First-principles data

## SnSiGe₂ (space group P3m1)
DFT (r2SCAN) results
volume: 24.9 Å³/atom

## CuZn3 (space group I4/mmm)
PET-OMAD-S (machine-learned potential) results
volume: 13.0 Å³/atom

## Ta8Au (space group I4/mmm)
optPBE-vdW results
volume: 18.3 Å³/atom

## calcium aluminum telluride (Ca₃Al₂Te₆) (space group R3)
hybrid DFT (HSE06) results
theoretical band gap: 1.46 eV

## copper platinum germanide (CuPt₇Ge₂) (space group Cm)
SevenNet-0 (machine-learned potential) results
lowest optical phonon at the zone centre (negative if imaginary): 32.68 cm⁻¹

## chalcopyrite CuGaS2 (space group I-42d)
DFT (LDA) results
volume: 17.7 Å³/atom
experimental value: volume 18.72 Å³/atom (diffraction)

## BaLa2Ca3 (space group P4/mmm)
AM05 results
density of states within about 0.4 eV of the Fermi level: 1.542 states/eV per atom

## CoPdNi₂ intermetallic (space group R3m)
PBEsol+DMFT results
largest lasting moment of a d shell in the paramagnet: 1.220 μB
largest instantaneous moment of a d shell: 1.763 μB
mass enhancement of the quasiparticles: 2.669

## A15 Zr₃Sn (space group Pm3̄n)
PET-OMAD-S (machine-learned potential) results
formation energy: -0.43 eV/atom

## TaTi₂W₂Mo intermetallic (space group Amm2)
DFT (r2SCAN) results
volume: 16.3 Å³/atom

## Ga₂Al₂As₃P (space group Fmm2)
SCAN results
remark: doubtful: it includes the strain energy of another functional's geometry
formation energy: -0.51 eV/atom

## rubidium potassium gold arsenide (RbKAuAs) (space group Ama2)
DFT-PBEsol results
transverse speed of sound in a polycrystal: 1.308 km/s
elastic Debye temperature: 139.6 K

## Mo₂Ti₃Mn intermetallic (space group R3̄m)
DFT-PBEsol results
lowest optical phonon at the zone centre (negative if imaginary): 35.51 cm⁻¹

## IrAsO₄ (space group I4₁md)
WC results
density of states within about 0.4 eV of the Fermi level: 0.336 states/eV per atom
largest spin moment on one atom: 0.000 μB

## ZrTeS₄ (space group P2/m), shear strain of +3.6% between the [100] and [010] directions
r2SCAN+D3(BJ) results
remark: without LO-TO splitting
highest zone-center phonon: 318 cm-1

## Tl₂Ga₂S₂TeSe (space group Pm)
DFT-PBEsol results
shear modulus (Hill average): 18.85 GPa
Young's modulus (Hill average): 46.08 GPa
Poisson's ratio (Hill average): 0.222
longitudinal speed of sound in a polycrystal: 2.763 km/s
transverse speed of sound in a polycrystal: 1.651 km/s